r²SCAN gives CuHfPb [#62] (+1% biaxial strain in the (100) plane) a cell volume per atom of 19.6 Å³/atom. LAK gives Ba3In2O6 [#139] a cell volume per atom of 18.0 Å³/atom. In the lab, it shows a volume of 17.29 Å³/atom (diffraction). GGA-PBEsol gives MoN3Zr4 [#194] a cell volume per atom of 13.7 Å³/atom. GGA-PBEsol gives Bi2O6ScTi [#146] a cell volume per atom of 12.7 Å³/atom. HSE predicts that Zr6C3N [C2] has a cell volume per atom of 15.3 Å³/atom. r2SCAN-L gives Mg6O8Sn [#225] a cell volume per atom of 10.3 Å³/atom. GGA-PBEsol gives CrGeV6 [#200] (+1.2% uniaxial strain along [001]) a cell volume per atom of 12.8 Å³/atom. r²SCAN gives Mn3NbTi2 [#123] (-2.25% uniaxial strain along [001]) a cell volume per atom of 13.3 Å³/atom.